Simulation summary

According to r2SCAN+D4, wurtzite cadmium monosulfide has a shear modulus of a randomly oriented polycrystal of 16.4 GPa, a tensile modulus (isotropic) of 45.3 GPa, a Poisson's ratio (polycrystalline average) of 0.379, an elastic modulus C11 of 85.5 GPa, an elastic modulus C12 of 54.2 GPa and an elastic modulus C13 of 46.7 GPa. In the lab, CdS (P63mc) shows a shear modulus of 15 GPa (hexagonal, polycrystal, 293 K), a Young's modulus of 42 GPa (hexagonal, 293 K, polycrystal average from single-crystal data), a Poisson's ratio of 0.38 (hexagonal, polycrystal, 293 K), a C11 of 90.7 GPa, a C12 of 53.2 GPa (hexagonal, single crystal, constant electric field) and a C13 of 47.9 GPa. According to DFT-r2SCAN, stibnite Sb2S3 (space group Pnma) has a shear modulus of a randomly oriented polycrystal of 13.0 GPa, a tensile modulus (isotropic) of 32.3 GPa, a Poisson's ratio (polycrystalline average) of 0.241, an elastic modulus C11 of 20.5 GPa, an elastic modulus C12 of 11.9 GPa and an elastic modulus C13 of 8.4 GPa. According to PBE+D3, olivine-type beryllium aluminium oxide has a shear modulus of a randomly oriented polycrystal of 153 GPa, a tensile modulus (isotropic) of 373 GPa, a Poisson's ratio (polycrystalline average) of 0.219, an elastic modulus C11 of 416 GPa, an elastic modulus C12 of 118 GPa and an elastic modulus C13 of 103 GPa. Measurements on it find a shear modulus of 158.58 GPa (olivine, 298 K, Hill average from single-crystal constants, ultrasonic pulse), a Young's modulus of 446 GPa and a Poisson's ratio of 0.3. At the r2SCAN+D4 level, iridium (Ir) shows a shear modulus of a randomly oriented polycrystal of 245 GPa, a tensile modulus (isotropic) of 607 GPa, a Poisson's ratio (polycrystalline average) of 0.240, an elastic modulus C11 of 650 GPa, an elastic modulus C12 of 259 GPa and an elastic modulus C13 of 259 GPa. When it is measured, the shear modulus is 210 GPa (fcc, 298 K, annealed), the Young's modulus is 517 GPa (polycrystal, annealed), the Poisson's ratio is 0.26 (fcc, 298 K, annealed), the C11 is 580 GPa (single crystal, 300 K) and the C12 is 242 GPa (single crystal, 300 K). According to DFT-HSE06, spherocobaltite (cobaltous carbonate) has a shear modulus of a randomly oriented polycrystal of 60.1 GPa, a tensile modulus (isotropic) of 156 GPa, a Poisson's ratio (polycrystalline average) of 0.297, an elastic modulus C11 of 258 GPa, an elastic modulus C12 of 108 GPa and an elastic modulus C13 of 77.3 GPa. According to DFT-r2SCAN, PbBi2S4 (space group Pnma) has a shear modulus of a randomly oriented polycrystal of 19.5 GPa, a tensile modulus (isotropic) of 49.1 GPa, a Poisson's ratio (polycrystalline average) of 0.261, an elastic modulus C11 of 43.6 GPa, an elastic modulus C13 of 5.8 GPa and an elastic modulus C33 of 80.6 GPa. At the RPBE level, inyoite (CaB3O3(OH)5·4H2O) (remark: it relaxed far from the starting structure) shows a shear modulus of a randomly oriented polycrystal of 9.83 GPa, a tensile modulus (isotropic) of 23.0 GPa, a Poisson's ratio (polycrystalline average) of 0.171, an elastic modulus C11 of 35.8 GPa, an elastic modulus C12 of 3.9 GPa and an elastic modulus C13 of 6.1 GPa. According to B3LYP, scheelite-type lithium gadolinium tetrafluoride has a shear modulus of a randomly oriented polycrystal of 33.4 GPa, a tensile modulus (isotropic) of 87.8 GPa, a Poisson's ratio (polycrystalline average) of 0.314, an elastic modulus C11 of 114 GPa, an elastic modulus C12 of 51.8 GPa and an elastic modulus C13 of 59.3 GPa. According to BLYP, m-zirconium(IV) oxide has a shear modulus of a randomly oriented polycrystal of 82.9 GPa, a tensile modulus (isotropic) of 216 GPa, a Poisson's ratio (polycrystalline average) of 0.301, an elastic modulus C11 of 312 GPa, an elastic modulus C12 of 135 GPa and an elastic modulus C13 of 102 GPa. Experiment gives it a shear modulus of 97 GPa (baddeleyite), a Young's modulus of 244 GPa (powder, compiled measurements extrapolated to zero porosity) and a Poisson's ratio of 0.3 (monoclinic, ceramic). At the AM05 level, samarium monoaluminate (SmAlO3) (space group Pnma, No. 62) shows a shear modulus of a randomly oriented polycrystal of 116 GPa, a tensile modulus (isotropic) of 290 GPa, a Poisson's ratio (polycrystalline average) of 0.246, an elastic modulus C11 of 286 GPa, an elastic modulus C12 of 107 GPa and an elastic modulus C13 of 117 GPa. When it is measured, the shear modulus is 123 GPa (perovskite, isotropic aggregate). According to r2SCAN+D3, Cr3Si-type V3Ge has a shear modulus of a randomly oriented polycrystal of 71.4 GPa, a tensile modulus (isotropic) of 192 GPa, a Poisson's ratio (polycrystalline average) of 0.343, an elastic modulus C11 of 318 GPa, an elastic modulus C12 of 146 GPa and an elastic modulus C13 of 146 GPa. Experiment gives it a C11 of 286.6 GPa (A15, single crystal, 77 K) and a C12 of 104.2 GPa (single crystal, 300 K, ultrasonic pulse technique). At the revPBE+D3 level, rhombohedral LaAlO3 (space group R-3c) shows a shear modulus of a randomly oriented polycrystal of 91.2 GPa, a tensile modulus (isotropic) of 235 GPa, a Poisson's ratio (polycrystalline average) of 0.289, an elastic modulus C11 of 318 GPa, an elastic modulus C12 of 142 GPa and an elastic modulus C13 of 95.6 GPa. As measured, it has a C11 of 337 GPa (Brillouin scattering and ultrasound), a C12 of 151 GPa (Brillouin scattering and ultrasound) and a C13 of 93 GPa (Brillouin scattering and ultrasound).